HSE06 run on CaLaY2Te4 (P2/m), +1.6% uniaxial strain along [001], other dimensions held finished: calculated band gap = 0.00 eV
r2SCAN run on monoclinic Ti4K2O9 (#12), P = 12 GPa finished: calculated band gap = 3.65 eV; vs experiment: Ti4K2O9 (C2/m) at ambient pressure: band gap = 3.54 eV (optical absorption edge)
HSE06+D3(BJ) run on monoclinic C3H3IN2O3 (#11), P = 4.5 GPa finished: calculated band gap = 3.31 eV
WC run on monoclinic ordered PbTe0.5S0.25Se0.25 (#8) finished: calculated band gap = 0.85 eV